Computed values

Crystal; Symmetry; Method; Remark; net magnetization [μB/atom]; measured
monoclinic Ca4GdO10B3; Cm, monoclinic; vdW-DF2; -; 0.39; -
CaC2-type CeC2; -; r²SCAN0; in its own antiferromagnetic order; 0.00; -
pyrochlore Os2KO6; -; vdW-DF3-opt2; -; 0.00; -
hcp Ho; P63/mmc; r²SCANh; 4f moments left out; 0.69; saturation moment per atom = 10.34 μB (low-temperature saturation magnetization)
blythite (Mn5Si3O12); -; r²SCANh; -; 1.15; -
tetragonal In5RhCe; P4/mmm, tetragonal; DFT (r2SCAN); in its own antiferromagnetic order; 0.00; -
Ni2TiIn; Fm-3m; BLYP; -; 0.00; -
Heusler GaHfNi2; -; r²SCAN+rVV10; -; 0.00; -